DFT results

compound  symmetry  system  theory  remark  result  experiment
Na2BaSiSe4  I-42m  neutral Na monovacancy (VNa), 32-atom supercell, elemental reference states  PET-OMat-S (machine-learned potential)  -  defect formation energy 2.27 eV  -
YBiO3  R3c  Br replacing O (BrO), 8.33% Br-doped  LAK  -  calculated widest band gap in the vicinity of the Fermi level 1.775 eV; calculated gap between the highest occupied and lowest unoccupied levels 0.942 eV  YBiO3 (defective fluorite-type cubic, Fm-3m): smallest direct gap 3.6 eV (film, spectroscopic ellipsometry and optical transmission)
MgCd2O3  Cc  (010) surface, 15.6 Å film  HSE06  -  specific surface energy 1.03 J/m2  -
C54 TiSi2 (110) surface  -  thickness t = 8.2 Å  optB88-vdW  -  work function φ 4.21 eV  TiSi2 (Fddd): work function 4.53 eV (photoemission in ultrahigh vacuum)
Hg3Se2Te  Cc  (010) surface, 20.0 Å film  PET-OMAD-S+D3(BJ) (machine-learned potential)  -  specific surface energy 0.38 J/m2  -
Sc4Ir2Au  R-3m  -  HSE12s  -  average DOS within approximately ±0.4 eV of the Fermi level 0.463 states/eV per atom  -
In2GaSb3  Imm2  -  PBEsol  without LO-TO splitting  top zone-centre optical mode 205 1/cm  -
Al4InGaN2As4  Cm  -  PET-OMAD-S (machine-learned potential)  -  heat of formation -0.28 eV per atom  -
CdInSbSe (11-20) surface  R3m  thickness t = 6.7 Å  HSE06  -  EA 3.84 eV  -
Sc4CSe3  Cmmm  Mo replacing Sc (MoSc) (12-fold site), 1-in-16 replacement  v2-sregTM  -  average DOS within approximately ±0.4 eV of the Fermi level 0.376 states/eV per atom  -
Sc2PdAg (110) surface  Fm-3m  thickness t = 7.0 Å  AM05  -  average DOS within approximately ±0.2 eV of the Fermi level 0.943 states/eV per atom  -
Sr4In3AuN4  I4mm  -  vdW-DF-C09  doubtful: it includes the strain energy of another functional's geometry  mixing energy relative to SrInN and SrAuN in the P4/nmm structure -30.88 meV per atom  -